Simulation summary

We ran HSE on a neutral vacant Ba site in Ba3Fe3Si2TaO14 [P321, No. 150] (46-atom supercell) (remark: not the ground state) and found that its calculated largest energy gap near the Fermi level is 1.967 eV, its calculated gap between the highest occupied and lowest unoccupied levels is 1.967 eV, its net spin magnetisation per cell is 28 μ_B and its highest spin moment of any atom is 3.988 μ_B.

When Ga replacing Al in CdAlSbSe [R3m, No. 160] (x_Ga = 6.25%) is calculated with HSE, the calculated largest energy gap near the Fermi level is 1.215 eV and the calculated gap between the highest occupied and lowest unoccupied levels is 1.215 eV.

We ran HSE on Cd4Hg3Se3Te4 [Cm] and found that its calculated largest energy gap near the Fermi level is 0.348 eV and its calculated gap between the highest occupied and lowest unoccupied levels is 0.348 eV.

We ran r²SCAN on a neutral Sb interstitial in In3AlP2Sb2 [Fmm2, No. 42] (32-atom supercell) and found that its calculated largest energy gap near the Fermi level is 0.332 eV and its calculated gap between the highest occupied and lowest unoccupied levels is 0.000 eV.

When Ga replacing Si (site 1 of 2) in yttrium disilicate (Y2Si2O7) [P21/m, No. 11] (1-in-8 replacement) is calculated with r²SCAN+rVV10, the calculated largest energy gap near the Fermi level is 5.564 eV and the calculated gap between the highest occupied and lowest unoccupied levels is 0.000 eV.

We ran TASK on Mg replacing Au (site 2 of 2) in cesium tetrafluoroaurate (CsAuF4) [C2/m, No. 12] (1-in-4 replacement) (remark: doubtful: the result may have an error that comes from the set-up or the analysis) and found that its calculated largest energy gap near the Fermi level is 4.463 eV.

When Mg3CdSn2O8 [Imm2, No. 44] is calculated with B1WC, the calculated largest energy gap near the Fermi level is 3.493 eV and the calculated gap between the highest occupied and lowest unoccupied levels is 3.493 eV.

When Ge7Si9 [Cm] is calculated with SCAN, the calculated largest energy gap near the Fermi level is 0.701 eV and the calculated gap between the highest occupied and lowest unoccupied levels is 0.701 eV.

We ran DSH on a neutral Ar interstitial defect in MgH4O2Br2 [C2/m, No. 12] (27-atom supercell) and found that its calculated largest energy gap near the Fermi level is 7.799 eV and its calculated gap between the highest occupied and lowest unoccupied levels is 7.799 eV.

When Zn6SSe2Te3 [P3m1, No. 156] is calculated with r²SCAN, the calculated largest energy gap near the Fermi level is 0.928 eV and the calculated gap between the highest occupied and lowest unoccupied levels is 0.928 eV.

When Si6Ge5Sn [Pm, No. 6] is calculated with DFT-LDA, the calculated largest energy gap near the Fermi level is 0.207 eV and the calculated gap between the highest occupied and lowest unoccupied levels is 0.207 eV.

When Cd4HgZnS6 [P3m1, No. 156] is calculated with r²SCAN, the calculated largest energy gap near the Fermi level is 1.079 eV and the calculated gap between the highest occupied and lowest unoccupied levels is 1.079 eV.

We ran HISS on Cl replacing S in a sheet of strontium dithionate (SrS2O6) (x_Cl = 12.5%) and found that its calculated largest energy gap near the Fermi level is 3.444 eV, its calculated gap between the highest occupied and lowest unoccupied levels is 3.444 eV, its net spin magnetisation per cell is 1 μ_B and its highest spin moment of any atom is 0.147 μ_B.

When Te replacing Se (site 1 of 2) in a sheet of ZrSe2I2 (1-in-12 replacement) is calculated with WC, the calculated largest energy gap near the Fermi level is 1.291 eV and the calculated gap between the highest occupied and lowest unoccupied levels is 1.291 eV.

When Al replacing Cd (site 2 of 2) in Cd2Zn3S5 [Cm, No. 8] (1-in-6 replacement) is calculated with HSE, the calculated largest energy gap near the Fermi level is 2.583 eV and the calculated gap between the highest occupied and lowest unoccupied levels is 0.000 eV.

We ran r²SCAN on CaSbO4 [P-1, No. 2] and found that its calculated largest energy gap near the Fermi level is 3.308 eV and its calculated gap between the highest occupied and lowest unoccupied levels is 3.308 eV.

We ran HSE on Au replacing S (site 2 of 3) in pentavanadium octasulfide (V5S8) [C2/m, No. 12] (1-in-16 replacement) and found that its calculated largest energy gap near the Fermi level is 0.692 eV, its calculated gap between the highest occupied and lowest unoccupied levels is 0.692 eV, its net spin magnetisation per cell is 19 μ_B and its highest spin moment of any atom is 1.983 μ_B.

When Ba3In2O5Se [P4/mmm, No. 123] is calculated with HSE, the calculated largest energy gap near the Fermi level is 1.467 eV and the calculated gap between the highest occupied and lowest unoccupied levels is 1.467 eV.

We ran HSE on magnesium telluride (MgTe) [F-43m, No. 216] and found that its calculated largest energy gap near the Fermi level is 3.273 eV and its calculated gap between the highest occupied and lowest unoccupied levels is 3.273 eV. Measurements on it find a band gap of 3.6 eV.

We ran N12-SX on Zn substituting for P in a sheet of AgP2VS6 (1 in 4) (remark: not the ground state) and found that its calculated largest energy gap near the Fermi level is 0.741 eV, its calculated gap between the highest occupied and lowest unoccupied levels is 0.741 eV, its net spin magnetisation per cell is 3 μ_B and its highest spin moment of any atom is 1.786 μ_B.

When PbSnSSe [P2/m] is calculated with HISS, the calculated largest energy gap near the Fermi level is 0.239 eV and the calculated gap between the highest occupied and lowest unoccupied levels is 0.239 eV.

We ran HSE on Ti replacing Nb in LiNbTe2 [P63/mmc, No. 194] (1-in-8 replacement) and found that its calculated largest energy gap near the Fermi level is 0.608 eV and its calculated gap between the highest occupied and lowest unoccupied levels is 0.000 eV.

When a neutral O vacancy (5-fold site) in CsSr2Nb3O10 [P4/mmm] (32-atom cell) is calculated with HSE (remark: doubtful: the k-mesh, or the interpolation on it, may be too coarse), the calculated largest energy gap near the Fermi level is 2.644 eV, the net spin magnetisation per cell is 0.500 μ_B and the highest spin moment of any atom is 0.173 μ_B.

We ran HSE on As replacing Se (next to 3 Cr and 1 Mn) in Mn2Cr3AlSe8 [R-3m, No. 166] (1-in-16 replacement) and found that its calculated largest energy gap near the Fermi level is 0.777 eV, its calculated gap between the highest occupied and lowest unoccupied levels is 0.000 eV, its net spin magnetisation per cell is 37 μ_B and its highest spin moment of any atom is 4.431 μ_B.

When Cu replacing Sn in rhombohedral cadmium metastannate (1-in-8 replacement) is calculated with DD-RSH-CAM, the calculated largest energy gap near the Fermi level is 2.691 eV, the calculated gap between the highest occupied and lowest unoccupied levels is 0.000 eV, the net spin magnetisation per cell is 1 μ_B and the highest spin moment of any atom is 1.391 μ_B. In the lab, undoped CdSnO3 (ilmenite, R-3) shows a band gap of 3.07 eV.

When a neutral vacant S site in PbCd2STe2 [P3m1, No. 156] (24-atom supercell) is calculated with r²SCAN, the calculated largest energy gap near the Fermi level is 0.547 eV and the calculated gap between the highest occupied and lowest unoccupied levels is 0.547 eV.

When Ti replacing Sc (site 1 of 3) in Sc3In3AlN7 [R3m, No. 160] (1-in-9 replacement) is calculated with vdW-DF3-opt2, the calculated largest energy gap near the Fermi level is 0.857 eV and the calculated gap between the highest occupied and lowest unoccupied levels is 0.000 eV.

We ran RS-DDH on Sc2ZnO4 [R3m] and found that its calculated largest energy gap near the Fermi level is 5.887 eV and its calculated gap between the highest occupied and lowest unoccupied levels is 5.887 eV.

We ran HSE on C replacing O in gadolinium vanadate (GdVO4) [I41/amd, No. 141] (1-in-24 replacement) and found that its calculated largest energy gap near the Fermi level is 2.690 eV, its calculated gap between the highest occupied and lowest unoccupied levels is 2.690 eV, its net spin magnetisation per cell is 44 μ_B and its highest spin moment of any atom is 6.976 μ_B.

We ran BLYP on In replacing Pb (site 2 of 2) in Pb4Sn3Se7 [C2/m, No. 12] (1-in-12 replacement) and found that its calculated largest energy gap near the Fermi level is 0.268 eV and its calculated gap between the highest occupied and lowest unoccupied levels is 0.000 eV.

We ran HSE on Au3TaSe4 [P-43m] and found that its calculated largest energy gap near the Fermi level is 1.262 eV and its calculated gap between the highest occupied and lowest unoccupied levels is 1.262 eV.

We ran HSE on Ga substituting for Sb (next to 6 Se) in Sb2Se2Te [R3m] (1 in 14) and found that its calculated largest energy gap near the Fermi level is 0.658 eV and its calculated gap between the highest occupied and lowest unoccupied levels is 0.658 eV.